DFT results

When NbNi<sub>2</sub> (I4/mmm, tetragonal) is calculated with DFT-LDA, the ΔH<sub>f</sub> is -0.27 eV per atom. We ran TM on LiNbO3-type zinc metastannate (R3c, rhombohedral) and found that its ΔH<sub>f</sub> is -1.69 eV per atom. When tetragonal SiS2 (I-42d) is calculated with PET-OMat-S (machine-learned potential) (remark: without LO-TO splitting), the highest optical phonon frequency at Γ is 527 cm^-1. Experiment gives SiS2 (bulk chain structure of edge-sharing tetrahedra, Ibam) a highest zone-centre phonon of 630 cm⁻¹ (Raman). When IrCuZn4Si2 (P-6m2) is calculated with DFT-LDA, the average volume per atom is 13.8 Å³ per atom. We ran DFT (PBEsol) on rocksalt barium telluride (Fm-3m, cubic) (at 2 GPa) and found that its electron band mass is 0.32 m_0. When Ga<sub>2</sub>N (I4<sub>1</sub>/amd, tetragonal) is calculated with HSE06 hybrid DFT (remark: without LO-TO splitting), the highest optical phonon frequency at Γ is 620 cm^-1. When K<sub>2</sub>AgSbO<sub>4</sub> (I-4, tetragonal) (+1% biaxial strain in the (001) plane) is calculated with vdW-DF3-opt2, the average volume per atom is 18.3 Å³ per atom. When TlInS (Cmcm, orthorhombic) (-1.6% biaxial strain in the (001) plane) is calculated with DFT (PBEsol), the N(E) within ~0.2 eV of E<sub>F</sub> is 0.200 states/eV per atom, the energy difference ΔE with respect to the unstrained lattice is 3.761 meV per atom and the average in-plane normal stress (+ tensile, − compressive) is -1.498 GPa. When Y3ZnIn2Al3 (P-62m) is calculated with DFT (PBEsol), the N(E) within ~0.2 eV of E<sub>F</sub> is 0.433 states/eV per atom, the arithmetic mean of the Voigt and Reuss shear moduli is 42.88 GPa, the Hill Young's modulus E<sub>H</sub> is 108.1 GPa, the elastic stiffness coefficient c<sub>11</sub> is 119.2 GPa, the elastic stiffness coefficient c<sub>12</sub> is 50.49 GPa and the elastic stiffness coefficient c<sub>13</sub> is 55.69 GPa. We ran r²SCAN+rVV10 on RbHg<sub>2</sub>InSe<sub>4</sub> (I222, orthorhombic) and found that its ΔH<sub>f</sub> is -0.67 eV per atom. When V<sub>2</sub>NiSi (P4/mmm, tetragonal) is calculated with SevenNet-l3i5 (machine-learned potential), the ΔH<sub>f</sub> is -0.41 eV per atom. When LuTaSe4 (P2/c) (-1% uniaxial strain along [010]) is calculated with r2SCAN meta-GGA, the average volume per atom is 24.4 Å³ per atom. We ran r²SCAN+SOC on Zn<sub>3</sub>Sc<sub>2</sub>Os (P4/mmm, tetragonal) and found that its average volume per atom is 16.5 Å³ per atom. When Na2MoOBr5 (I4mm) is calculated with mBEEF (remark: not the ground state; doubtful: it relaxed to a cell whose proportions differ from the given one's by over 8%), the maximum local spin moment is 0.959 Bohr magnetons. We ran r2SCAN meta-GGA on monoclinic Mg2Cd4TeSSe4 (C2/m) (remark: doubtful: the gap is so narrow that the bands may be crossed or inverted) and found that its computed minimum vertical band gap is 0.162 eV. When TiWCoCu (Pmmm) (-1% uniaxial strain along [001]) is calculated with r2SCAN meta-GGA (remark: without LO-TO splitting), the highest optical phonon frequency at Γ is 337 cm^-1. When CsPSSe<sub>2</sub> (Immm, orthorhombic) (-0.8% uniaxial strain along [100]) is calculated with DFT (PBEsol), the energy difference ΔE with respect to the unstrained lattice is 0.201 meV per atom and the uniaxial stress (+ tensile, − compressive) is -0.251 GPa. When AgCd<sub>2</sub>GaSe<sub>3</sub>S (Cm, monoclinic) is calculated with r2SCAN meta-GGA (remark: doubtful), the average high-frequency dielectric constant is 6.731 and the mean long-wavelength refractive index is 2.594. When InAlO<sub>3</sub> (R32, rhombohedral) is calculated with r2SCAN meta-GGA, the average volume per atom is 10.5 Å³ per atom. When ordered In<sub>0.5</sub>Ga<sub>0.25</sub>Al<sub>0.25</sub>P (P3m1, trigonal) is calculated with PBEsol+SOC, the lowest Γ-point phonon frequency excluding acoustic modes (imaginary reported as negative) is 46.16 cm^-1. When In3Ga2Tl2P7 (R3m) is calculated with MS1, the hole eff. mass (directional harmonic avg.) is 0.091 m_0. We ran r2SCAN meta-GGA on Al<sub>2</sub>B<sub>3</sub>N<sub>5</sub> (R3m, rhombohedral) (at 5 GPa) (remark: without LO-TO splitting) and found that its highest optical phonon frequency at Γ is 1242 cm^-1. We ran MS2 on Cd<sub>6</sub>Se<sub>4</sub>TeS (Cm, monoclinic) (remark: doubtful: it includes the strain energy of another functional's geometry) and found that its ΔH<sub>f</sub> is -0.54 eV per atom. We ran HSE06 hybrid DFT on Cu2CoSiS4 (Pc) (remark: not the ground state) and found that its maximum local spin moment is 2.555 Bohr magnetons.